Simulation summary

[r2SCAN] Na2B8O13 (P2_1/c): E_form = -2.56 eV atom⁻¹; vs lab value: formation enthalpy = -5902.8 kJ/mol, or -2.6599 eV/atom (298 K)
[revPBE] GdB6 (Pm-3m): calculated E_gap = 0.00 eV
[revPBE+D3] L12 CrPt3 (Pm-3m): atomic volume = 14.3 Å³ per atom; vs lab value: volume = 14.52 Å³/atom (diffraction)
[BLYP] ferroelectric NaNO2 (remark: without LO-TO splitting): maximum zone-center phonon frequency (no LO-TO splitting) = 1282 cm-1; vs lab value: highest zone-centre phonon = 1320 cm⁻¹ (ferroelectric, 298 K, A1 internal mode nu1, only TO modes listed)